First-principles data

With PET-OMAD-S (machine-learned potential), we obtain for CsTlClBr (P4mm) an elastic constant C44 of 1.24 GPa.

With PBEsol, we obtain for PbCdTe₂ (R3̄m) an elastic constant C44 of 23.76 GPa.

Calculations on FeNi₃ZnAl₃ (P4mm) with SevenNet-0 (machine-learned potential) yield an elastic constant C44 of 78.90 GPa, a Poisson's ratio (Hill average) of 0.369, a longitudinal speed of sound in a polycrystal of 6.055 km/s, a transverse speed of sound in a polycrystal of 2.761 km/s and an elastic Debye temperature of 405.2 K.

With PBE, we obtain for ordered Na₀.₅K₀.₅Cl (P4/mmm) an elastic constant C44 of 7.93 GPa, a Poisson's ratio (Hill average) of 0.264, a longitudinal speed of sound in a polycrystal of 4.202 km/s, a transverse speed of sound in a polycrystal of 2.380 km/s and an elastic Debye temperature of 258.0 K.

Calculations on CdHgZn₃S₅ (R3m) with PET-OMat-S (machine-learned potential) yield an elastic constant C44 of 22.03 GPa.

With GFN1-xTB (tight binding), we obtain for ordered Ge₀.₂₅Sn₀.₃₇₅Si₀.₃₇₅ (R3m) an elastic constant C44 of 21.76 GPa and a highest zone-centre vibration of the computed cell of 400.9 cm⁻¹.

Calculations on CuPt-ordered InGaSb2 (R3m) with PBE (remark: doubtful) yield an elastic constant C44 of 17.98 GPa, a Poisson's ratio (Hill average) of 0.304, a longitudinal speed of sound in a polycrystal of 3.440 km/s, a transverse speed of sound in a polycrystal of 1.824 km/s and an elastic Debye temperature of 188.6 K.

Calculations on Co₆Cu (R3̄m) with EAM (force field) yield an elastic constant C44 of 51.69 GPa, a Poisson's ratio (Hill average) of 0.336, a longitudinal speed of sound in a polycrystal of 5.292 km/s, a transverse speed of sound in a polycrystal of 2.629 km/s and an elastic Debye temperature of 392.0 K.

Calculations on CdHgZn₂S₄ (P3m1) with Stillinger-Weber (force field) yield an elastic constant C44 of 26.29 GPa, a Poisson's ratio (Hill average) of 0.326, a longitudinal speed of sound in a polycrystal of 4.861 km/s, a transverse speed of sound in a polycrystal of 2.471 km/s and an elastic Debye temperature of 293.2 K.

With PET-OMat-S (machine-learned potential), we obtain for beta-Sn₃N₄ an elastic constant C44 of 20.22 GPa, a Poisson's ratio (Hill average) of 0.376, a Vickers hardness (empirical estimate) of 4.481 GPa, a longitudinal speed of sound in a polycrystal of 5.113 km/s, a transverse speed of sound in a polycrystal of 2.281 km/s and an elastic Debye temperature of 297.1 K. In experiments on Sn3N4 (Fd-3m), the nanoindentation hardness is 13 GPa (polycrystal, load 0.003 N, nanoindentation).

With PET-MAD-S 1.6 (machine-learned potential), we obtain for LiCuClBr (P3m1) an elastic constant C44 of 7.67 GPa, a Poisson's ratio (Hill average) of 0.381, a longitudinal speed of sound in a polycrystal of 3.756 km/s, a transverse speed of sound in a polycrystal of 1.649 km/s and an elastic Debye temperature of 199.7 K.

With PET-OMAD-S (machine-learned potential), we obtain for ordered Mg₀.₅Zn₀.₅Se (P3m1) an elastic constant C44 of 14.33 GPa.

With MACE-MPA-0 (machine-learned potential), we obtain for GaBP₂ (R3m) an elastic constant C44 of 44.42 GPa, a Poisson's ratio (Hill average) of 0.292, a Vickers hardness (empirical estimate) of 6.954 GPa, a longitudinal speed of sound in a polycrystal of 6.479 km/s, a transverse speed of sound in a polycrystal of 3.513 km/s and an elastic Debye temperature of 464.6 K.

Calculations on TaMo₃Ge₄Si₄ (I4mm) with MACE-MPA-0 (machine-learned potential) yield an elastic constant C44 of 123.0 GPa, a highest zone-centre vibration of the computed cell of 316.7 cm⁻¹ and an energy of mixing from TaGeSi and MoGeSi in the I4mm structure of -0.861 meV/atom.

Calculations on LaYRu₆B₄ (P6/mmm) with MACE-MPA-0 (machine-learned potential) yield an elastic constant C44 of 60.52 GPa, a highest zone-centre vibration of the computed cell of 586.8 cm⁻¹, an energy of mixing from LaRu3B2 and YRu3B2 in the P6/mmm structure of 17.75 meV/atom, a Poisson's ratio (Hill average) of 0.334, a longitudinal speed of sound in a polycrystal of 5.508 km/s and a transverse speed of sound in a polycrystal of 2.753 km/s.

Calculations on CdHfCl₆ (R3) with MACE-MPA-0+D3(BJ) (machine-learned potential) yield an elastic constant C44 of 5.22 GPa and a Poisson's ratio (Hill average) of 0.264.

Calculations on CrMoN₂ (P6₃/mmc) with PET-OMat-S (machine-learned potential) yield an elastic constant C44 of 193.3 GPa, a Poisson's ratio (Hill average) of 0.268, a longitudinal speed of sound in a polycrystal of 8.612 km/s, a transverse speed of sound in a polycrystal of 4.851 km/s and an elastic Debye temperature of 770.6 K.

With PET-OMat-S (machine-learned potential), we obtain for Al3P2As (P3m1) an elastic constant C44 of 38.89 GPa.

With SevenNet-0 (machine-learned potential), we obtain for Fe2CoPd (P4/mmm) an elastic constant C44 of 78.24 GPa.

With r²SCAN+D3(BJ), we obtain for ilmenite-type NaNbO3 (R-3) an elastic constant C44 of 33.77 GPa, a Poisson's ratio (Hill average) of 0.287, a longitudinal speed of sound in a polycrystal of 5.934 km/s, a transverse speed of sound in a polycrystal of 3.241 km/s and an elastic Debye temperature of 462.5 K.

Calculations on Hf₂TaC₃ (I4/mmm) with SevenNet-0 (machine-learned potential) yield an elastic constant C44 of 109.1 GPa.

Calculations on Fe₂CoNi (P4/mmm) with PBE yield an elastic constant C44 of 104.4 GPa and a largest spin moment on one atom of 2.760 μB.

Calculations on Y₂InAlO₆ (R3) with MACE-MPA-0 (machine-learned potential) yield an elastic constant C44 of 68.29 GPa, a highest zone-centre vibration of the computed cell of 606.5 cm⁻¹, a Poisson's ratio (Hill average) of 0.315, a longitudinal speed of sound in a polycrystal of 6.757 km/s, a transverse speed of sound in a polycrystal of 3.510 km/s and an elastic Debye temperature of 500.9 K.

With PBE+D3(BJ), we obtain for Cs₂CdF₄ (I4/mmm) an elastic constant C44 of 8.14 GPa, a Poisson's ratio (Hill average) of 0.338, a longitudinal speed of sound in a polycrystal of 3.392 km/s, a transverse speed of sound in a polycrystal of 1.680 km/s and an elastic Debye temperature of 202.2 K.